[DFT-HSE06] Sc2TeS2 (Fddd): theoretical Eg (direct) = 0.68 eV
[the RPA on formation and cohesion (on r2SCAN's orbitals)] ZrZn (Pm-3m, #221): E_coh (RPA) = 3.83 eV atom⁻¹
[r2SCAN+rVV10] Ba4BiAsO (I4mm): mean atomic volume = 35.1 Å3/atom
[DFT-r2SCAN] MnIr2(131) surface (Cmcm, #63): work function φ = 4.94 eV
[DFT-r2SCAN] CaMn3V4O12(211) surface (Im-3, #204): surface energy σ = 1.32 J/m^2
[DFT-PBEsol] Ni5Ir3 (Cmmm, #65): ρ_calc = 15.27 g/cm3, E_compound − E_competing phases = 60 meV/atom, DOS at the Fermi level = 1.29 per eV per atom
[DFT-r2SCAN] orthorhombic CsCaI3 (Pnma): mean atomic volume = 45.0 Å3/atom
[r2SCAN+U] Ca4MgGa8O17 (P1), no spin: ρ_calc = 4.92 g/cm3
[DFT-HSE06] Ba2O(SO4) (I4/mcm, #140): theoretical band gap = 3.61 eV
[r2SCAN+DMFT at 600 K with a fixed double counting, paramagnetic] ZrNb2C2 (C2/c, #15): DMFT bandgap Eg in the PM phase = 0.0 eV, DMFT quasiparticle mass enhancement m*/mb = 1.06, Sommerfeld coefficient γ per formula unit from DMFT = 5.8 mJ/(mol K²), DMFT instantaneous local magnetic moment = 1.678 μ_B
[r2SCAN+U] K2CeMnO4 (P2/m, #10): mean atomic volume = 15.5 Å3/atom
[DFT-r2SCAN] ordered Zr0.5Ti1.5C (P-3m1, #164): ρ_calc = 4.99 g/cm3, E_compound − E_competing phases = 78 meV/atom, cohesive energy Ec = 6.50 eV atom⁻¹, DOS at the Fermi level = 0.55 per eV per atom
[DFT-r2SCAN] Ba3Sb2P (P-62m), (10-11) surface: surface energy σ = 0.55 J/m^2
[DFT-r2SCAN] Li3Sr3Ni4N4 (Immm, #71) (remark: the magnetic order is undecided): magnetization M = 0.04 μB/atom
[DFT-HSE06] Sr9Cu2Zn4O14 (C2/m, #12): heat of formation = -2.21 eV atom⁻¹
[DFT-r2SCAN] lead aluminate (Ama2, #40): mean atomic volume = 14.2 Å3/atom [observed: volume 14.14 Å³/atom (diffraction)]
[DFT-r2SCAN] NaCaNiH6 (F-43m, #216): modulus of elasticity in shear = 32 GPa, modulus of elasticity in tension = 77 GPa
[r2SCAN+rVV10] SrGeSe2 (Pmc21, #26): magnetization M = 0.00 μB/atom
[DFT-r2SCAN] Sc3TaN4 (P63/mmc, #194): magnetization M = 0.00 μB/atom
[DFT-HSE06] La3InO6 (Cmc21): theoretical Eg (direct) = 4.41 eV, theoretical electronic band gap Eg with SOC included = 4.24 eV
[r2SCAN+rVV10] Na2Ti3Cl8 (R3m, #160): heat of formation = -1.93 eV atom⁻¹
[DFT-r2SCAN] potassium tetrahydrogallate(211) surface (Pnma, #62): surface energy σ = 0.16 J/m^2
[DFT-r2SCAN] filled skutterudite LaFe4P12: magnetization M = 0.00 μB/atom
[DFT-r2SCAN] TaMn2Pt9 (P4/mmm): heat of formation = -0.56 eV atom⁻¹